PBEsol gives ordered GaP0.5Sb0.5 in P3m1, No. 156 a modulus of rigidity (Hill average) of 35.25 GPa, a Hill-averaged Young's modulus of 89.12 GPa, a C11 of 111.0 GPa, a C12 of 44.50 GPa, a C13 of 28.32 GPa and a C33 of 142.9 GPa.

MS-PBEl predicts that Hf5Mo4Fe in P4/mmm, No. 123 has an average DOS within approximately ±0.2 eV of the Fermi level of 1.299 states/eV per atom.

PBEsol predicts that TaMoCo4Al2 in P4/mmm, No. 123 ((001)-plane biaxial strain: -0.75%) has an a of 4.099 angstrom, a c-axis length of 5.936 angstrom, a theoretical density of 9.435 g/cm3, a ⟨dNN⟩ of 2.525 angstrom, a d_min(Mo–first shell) of 2.519 angstrom and a maximum first-shell Mo–neighbour separation r_max of 2.519 angstrom.

PBEsol+DMFT gives CrRuIrGa in R3m (+1% uniaxial strain along [1-100]) a calculated band gap Eg of 0.00 eV.

PBEsol predicts that A15 Cr3Pt has a volume per atom of 12.3 Å^3/atom. When it is measured, the volume is 13.08 Å³/atom (diffraction).

HSE06 gives NaInSe2 in I-42d, No. 122 (constrained to the NaInS2 lattice) a calculated band gap Eg of 2.76 eV.

rigid-ion Morse (force field) gives β-cristobalite SiO2 in I-42d, No. 122 (remark: doubtful) a volume per atom of 17.0 Å^3/atom. In the lab, SiO2 (P3121) shows a volume of 12.56 Å³/atom (diffraction).

PET-OMat-S (machine-learned potential) gives Nb2Cu3 in P4/nmm, No. 129 a modulus of rigidity (Hill average) of 39.10 GPa, a Hill-averaged Young's modulus of 107.9 GPa, a C11 of 210.7 GPa, a C12 of 115.4 GPa, a C13 of 132.5 GPa and a C33 of 174.2 GPa.

LDA predicts that Zn3HgS2Se2 in R3m (remark: doubtful: it includes the strain energy of another functional's geometry) has a heat of formation of -0.54 eV per atom.

r2SCAN+D3(BJ) gives W3ZrS6Te2 in Imm2, No. 44 (under uniaxial strain of -2% in the [001] direction) an average DOS within approximately ±0.4 eV of the Fermi level of 0.389 states/eV per atom, an E_strain of 4.662 meV per atom and a longitudinal stress in uniaxial tension (+) or compression (−) of -3.532 GPa.

HSE06 gives Na2TeF6 in P-31c, No. 163 a calculated band gap Eg of 5.04 eV.

vdW-DF2 predicts that Sr4AuZn3 in Pmm2, No. 25 has a volume per atom of 31.5 Å^3/atom.

rev-vdW-DF2 gives orthorhombic SiSe2 in Ibam (+3% biaxial strain in the (001) plane) a volume per atom of 29.3 Å^3/atom. As measured, unstrained SiSe2 (Ibam) has a volume of 28.25 Å³/atom (diffraction).

PBEsol predicts that BaTiRuO6 in P312, No. 149 has a volume per atom of 14.5 Å^3/atom.

PBEsol gives Lu5Cu4Al in P4/mmm, No. 123 a bulk modulus B of 84 GPa.

PBEsol gives WCo5 in Cmmm, No. 65 a volume per atom of 10.9 Å^3/atom.

HSE06+D3 predicts that C6H6N2O4Se in Cc, No. 9 (constrained to the C6H6N2O4S lattice) has a calculated band gap Eg of 3.82 eV.

PBEsol predicts that ordered Mg0.25Zn0.75Se in P-4m2, No. 115 has a CBM effective mass of 0.11 m₀.

PET-OMat-S (machine-learned potential) gives TaNi in Pnma, No. 62 a volume per atom of 14.7 Å^3/atom.

PBEsol predicts that Au3AgIn5 in I-4m2, No. 119 has an average DOS within approximately ±0.2 eV of the Fermi level of 0.334 states/eV per atom.

MACE-MPA-0 (machine-learned potential) gives Y3Pd2In7 in R-3m a bulk modulus B of 64 GPa.

r²SCAN gives IrAlO4 in P-42_1m, No. 113 a volume per atom of 9.8 Å^3/atom.

r²SCAN gives NaYSSe in R3m, No. 160 a calculated lowest direct band-gap energy E_dir of 3.247 eV.

r²SCAN gives Zr3Sn in P63/mmc an average DOS within approximately ±0.2 eV of the Fermi level of 0.796 states/eV per atom.

LDA gives CO2 in Pbcn a calculated band gap Eg of 6.34 eV.

r2SCAN+SOC gives Pt2AgAuGa4 in Pm, No. 6 ((010)-plane biaxial strain: +2%) a calculated band gap Eg of 0.00 eV.

rSCAN gives CoAs in P63/mmc an average DOS within approximately ±0.2 eV of the Fermi level of 0.578 states/eV per atom and an avg. Fermi velocity vF of 5.198 10⁵ m/s.

AM05 predicts that Mg3ZnCd2S4Se2 in P1 has a CBM effective mass of 0.19 m₀.

SevenNet-l3i5+D3(BJ) (machine-learned potential) predicts that Nb3TeCl7 in P3m1 has a C44 of 2.54 GPa and a Poisson's ratio (Voigt–Reuss–Hill average) of 0.289.

r²SCAN gives LaY2ScP4 in Imma, No. 74 ((001)-plane biaxial strain: -2.25%) an a of 7.898 angstrom, a lattice constant b of 11.16 angstrom, a c-axis length of 8.196 angstrom, a theoretical density of 4.466 g/cm3, a ⟨dNN⟩ of 2.777 angstrom and a d_min(Sc–first shell) of 2.790 angstrom.

PBEsol gives CoAuCu2In8 in I4/mmm, No. 139 a heat of formation of -0.07 eV per atom.

MACE-MPA-0 (machine-learned potential) gives FeMg6Ge2 in P-62m, No. 189 a bulk modulus B of 51 GPa.